As measured, In0.5Ga0.5N (alloy, wurtzite, P63mc) has a band gap of 1.75 eV (film, 295 K, optical absorption). GW (G0W0 from PBE) predicts that ordered In0.5Ga0.5N in P3m1, trigonal has a calculated band gap of 0.55 eV.

HSE06 predicts that RbPbI3 in Cmcm has a calculated band gap of 3.07 eV.

In the lab, TiO2 (Pbca) shows a band gap of 3.2 eV (brookite). TPSS predicts that brookite TiO2 has a calculated band gap of 2.45 eV.

revPBE+D3(BJ) predicts that P-AuBr (ε_[100] = -2.25%, uniaxial) has a calculated band gap of 1.67 eV.

PBEsol gives CoCuGe2 in Pmn21, orthorhombic ((100)-plane biaxial strain: +1%, cell clamped out of plane) a calculated band gap of 0.00 eV.

PBE gives Mg2HgPAs in P3m1 a calculated band gap of 0.00 eV.

In experiments on GaSe (P-6m2), the band gap is 2.1 eV (layered bulk, photoluminescence). GW (G0W0 from PBE) gives GaSe in P-6m2, hexagonal a calculated band gap of 1.66 eV.

vdW-DF-cx predicts that IrPt in Pm-3m, cubic (same cell size and shape as CoPt) has a calculated band gap of 0.00 eV.

PBE predicts that Ni2RuCuAl2 in P-4m2, tetragonal (at 5 GPa) has a calculated band gap of 0.00 eV.

r2SCAN+rVV10 gives a sheet of W2TiS5Se a calculated band gap of 0.28 eV.

PBE0@PBE predicts that Pb3Ge3WO12 in R3, rhombohedral ((0001)-plane biaxial strain: +2%, cell clamped out of plane) has a calculated band gap of 5.78 eV.

PBE0@PBE predicts that HfZr3O8 in P-4m2 (+1.5% biaxial strain in the (100) plane) has a calculated band gap of 6.83 eV.

r2SCAN+D3(BJ) predicts that ordered Sn0.5Ge0.5 in P63/mmc, hexagonal has a calculated band gap of 0.00 eV.

When SnSe2 (P-3m1) is measured, the band gap is 1.02 eV. SCAN gives SnSe2 in I4/m, tetragonal (remark: doubtful: so small a gap may close between the k-points) a calculated band gap of 0.06 eV.

HSE06 predicts that ScTaCl8 in P2 has a calculated band gap of 3.16 eV.

LDA predicts that La2TiCoO6 in Fm-3m, cubic has a calculated band gap of 0.00 eV.

PBE gives In6PAs5 in P3m1, trigonal a calculated band gap of 0.00 eV.

LDA predicts that ordered SnSSe0.5Te0.5 in P3m1, trigonal ([11-20]–[1-100] shear strain: +2.25%) has a calculated band gap of 0.00 eV.

In experiments on LaIrGe3 (I4mm), the band gap is 0 eV (a metal, no gap). r²SCAN gives LaIrGe3 in I4mm a calculated band gap of 0.00 eV.

LAK gives ordered Ga0.5Al0.5N in P3m1, trigonal (-2.25% [11-20] uniaxial strain, lateral dimensions fixed) a calculated band gap of 4.01 eV.

LDA gives ScGaO3 in R32, rhombohedral ((0001)-plane biaxial strain: +1.2%) a calculated band gap of 3.33 eV.

optB88-vdW predicts that Sb3GaAs4 in P3m1, trigonal (at 3 GPa) has a calculated band gap of 0.00 eV.

BLYP predicts that TaTi2NbO8 in Pmmm has a calculated band gap of 0.00 eV.

HSE06 gives ordered In0.5Ga0.5P0.75As0.25 in R3m, rhombohedral a calculated band gap of 1.06 eV.